Simulation summary

Q: What does HSE06 give for tetragonal As2CsMg4Sb (#123)?
A: The calculated band gap is 1.57 eV.

Q: What does HSE06 give for tetragonal AgAu4Sn3Sr2 (#115)?
A: The calculated band gap is 0.00 eV.

Q: What does HSE06+D3(BJ) give for 1T-Se2Ti (#164) (at 4 GPa, starting from the P-3c1 structure)?
A: The calculated band gap is 0.00 eV.
In the lab, Se2Ti (1T, normal (undistorted) phase, P-3m1) at ambient pressure shows a band gap of 0.08 eV (single crystal, ARPES).

Task: estimate the LAK result for orthorhombic AuBa2Ca (#59) ((100) in-plane biaxial strain of -2.4%).
Answer: calculated band gap 0.00 eV

Q: What does TASK give for tetragonal In3Ru (#136) ((110) in-plane biaxial strain of +3%)?
A: The calculated band gap is 0.38 eV.

Task: estimate the HSE06+D3(BJ) result for tetragonal O (#139) (under 2 GPa pressure).
Answer: calculated band gap 0.00 eV

Task: estimate the HSE06 result for Ti6AlGa2N3 (C2/m).
Answer: calculated band gap 0.00 eV

Task: estimate the v2-sregTM result for monoclinic BiNa2S2ScSe2 (#10) ((001) in-plane biaxial strain of +1.5%).
Answer: calculated band gap 1.80 eV

Q: What does HSE06 give for CsRb3Pd2H8 (P-4) (at 2 GPa)?
A: The calculated band gap is 4.31 eV.

Task: estimate the HSE03 result for Cu4ZnHgSn2Se6Te2 (Cm) (+3% uniaxial strain along [010], other dimensions held).
Answer: calculated band gap 0.20 eV

Q: What does optPBE-vdW give for monoclinic Na2S4ScTi (#10)?
A: The calculated band gap is 0.00 eV.

Q: What does HSE06 give for rhombohedral Bi2K2Rb2Zn (#166)?
A: The calculated band gap is 0.88 eV.

Task: estimate the r²SCAN result for cubic AlNbO6Sr2 (#225).
Answer: calculated band gap 3.46 eV

Q: What does TASK give for tetragonal CaFeGa2Mg (#123) (remark: not the ground state; doubtful)?
A: The calculated band gap is 0.00 eV.

Task: estimate the PBEsol+U result for tetragonal CoPrSi (#129).
Answer: calculated band gap 0.00 eV

Q: What does GGA-PBEsol give for cubic F3V (#221) (parallel spin alignment)?
A: The calculated band gap is 0.00 eV.